DFT results

1. Ba2AlSn2F11 in P32: r²SCAN electrons per atom (filled shells, Sn 5p) 0.9, band centre from the valence band top (filled shells, Sn 5p) -3.16 eV, electrons per atom (filled shells, F 2p) 5.7, band centre from the valence band top (filled shells, F 2p) -3.61 eV
2. YSc2Sn in P4/mmm: r²SCAN site moments (Y) 0.43 μB, site moments (Sc) 0.71 μB, site moments (Sn) -0.07 μB
3. CaMg2Ag in P4/nmm: r²SCAN colour CIELAB (L*) 93, colour CIELAB (a*) -2, colour CIELAB (b*) 1, colour CIELAB (C*) 2
4. Pt7InAs2 in I4/mmm: r²SCAN electrons per atom (filled shells, As 4s) 1.6, band centre from the Fermi level (filled shells, As 4s) -12.70 eV, electrons per atom (filled shells, As 4p) 3.4, band centre from the Fermi level (filled shells, As 4p) -5.75 eV
5. CsMgAuSe2 in Cmme: r2SCAN+rVV10 electron mass (along b) 0.38 m_e, electron mass (along c) 0.41 m_e, electron mass (along a) 0.45 m_e
6. Y2CrFe in R3m: r²SCAN field gradient Vzz (Cr) 0.78 ×10²¹ V/m², field gradient's asymmetry (Cr) 0.00, quadrupole coupling size (Cr) 2.83 MHz, highest NQR line (Cr) 1.41 MHz, field gradient Vzz (Fe) 0.23 ×10²¹ V/m², field gradient's asymmetry (Fe) 0.00
7. Sr2Ag4SnSb3 in P-4m2: r2SCAN+rVV10 states at Fermi level with spin-orbit coupling 0.29 per eV per atom
8. C11H17ClPd in P-1: r2SCAN+rVV10 electron effective mass 7.40 electron masses
9. SrMg11Zn in C2/m: r²SCAN shear modulus 25.5 GPa, Young's modulus 62.4 GPa, Poisson ratio 0.22, density 2.26 g/cm³, hydrostatic bulk modulus 37.5 GPa, universal anisotropy index 0.21
10. WCrB in Pmma: r²SCAN magnetic moment 0.14 μB per atom
11. Sr2MgNi4Sn3 in P-4m2: r²SCAN nearest neighbours (Ni–Sn) 2.55 Å, nearest neighbours (Mg–Ni) 2.61 Å, nearest neighbours (Sr–Ni) 3.34 Å
12. Rb2CuV2O4(PO4)2 in P21/c: r2SCAN+U volume 14.2 Å³ per atom; vs measured: volume 14.08 Å³/atom (100 K, diffraction)
13. HgInS in C2/m: r2SCAN+rVV10 volume 27.7 Å³ per atom
14. NaBeVO4 in I-4: r2SCAN shifted to the HSE06 gap refractive index at long wavelengths 1.82, electronic permittivity 3.32, refractive index at 589 nm 1.87, birefringence at long wavelengths 0.028, birefringence at 589 nm 0.032, Abbe number 27
15. Nb2Fe3Rh in P63/mmc: r²SCAN field gradient Vzz (Rh) 1.47 ×10²¹ V/m², field gradient's asymmetry (Rh) 0.00
16. CrPd6Cu in P4/mmm: r²SCAN mean Bader charge (Cr) 1.05 e, mean Bader charge (Pd) -0.22 e, mean Bader charge (Cu) 0.29 e